Compound; Symmetry; Case; observed; Functional; Remark; Result
Pd4AgAuSn2; P4/mmm; 1 + 1 superlattice; -; vdW-DF3-opt2; -; average volume per atom 17 Å³ per atom
HfZrFe7; Cm; 1 + 1 superlattice; -; PBEsol+DMFT; -; "maximum dynamically screened moment of a d shell in the paramagnetic state 1.352 Bohr magnetons; largest instantaneous d-shell magnetic moment 2.169 Bohr magnetons; quasiparticle mass renormalization 2.605"
MgTaAu2; P4/mmm; -; -; MACE-MPA-0 (machine-learned potential); -; average volume per atom 17 Å³ per atom
CsRbCaMgSb2; Pm; 2 + 2 superlattice; -; PET-OMat-S (machine-learned potential); -; average volume per atom 39 Å³ per atom
CrFe2Ru; I-4m2; -; -; DFT (PBEsol); doubtful; magnetic moment 0.1 μB per atom
LiCuAl2Se2S2; P-4; 2 + 2 superlattice; -; HSE06 hybrid DFT; -; ΔH_f -1.1 eV per atom
K2Al2SeS3; Cm; -; -; PET-OMAD-S+D3(BJ) (machine-learned potential); -; ΔH_f -1.3 eV per atom
ordered Hf0.5Ti0.5Nb2; C2/m; 2 + 2 superlattice; -; HISS; -; calculated bandgap energy 0.0 eV
SrCuGaN; P4/nmm; -; -; HSE06 hybrid DFT; -; electronic DOS in a window of about ±0.4 eV centered on the Fermi energy 0.239 states/eV per atom
CsZnP; P6_3/mmc; -; -; DFT (PBEsol); -; elastic Debye temperature θ_D 259.5 K
ordered Mg0.5Zn0.5Se; Cmmm; 1 + 1 superlattice; -; MACE-MPA-0+D3(BJ) (machine-learned potential); -; average volume per atom 26 Å³ per atom
lanthanum tantalate; P2/c; -; LaTaO4 (Cmc21): volume = 13.70 Å³/atom (diffraction); HSE06 hybrid DFT; -; average volume per atom 14 Å³ per atom
manganese selenide; P6_3/mmc; -; -; PBEsol+DMFT; not the ground state; "maximum dynamically screened moment of a d shell in the paramagnetic state 4.668 Bohr magnetons; largest instantaneous d-shell magnetic moment 4.701 Bohr magnetons"
TiWSi2O8; Imm2; 1 + 1 superlattice; -; PBEsol+SOC; -; "electronic DOS in a window of about ±0.4 eV centered on the Fermi energy 0.338 states/eV per atom; largest atomic spin magnetic moment 0.245 Bohr magnetons; highest atom-resolved orbital moment m_L in absolute value 0.006 Bohr magnetons"
ordered Ta1.5Nb1.5Pt; R32; 1 + 1 superlattice; -; PET-MAD-S 1.6 (machine-learned potential); -; elastic Debye temperature θ_D 223.9 K
TaZn2Tl; P4/mmm; -; -; MGGAC; -; calculated bandgap energy 0.0 eV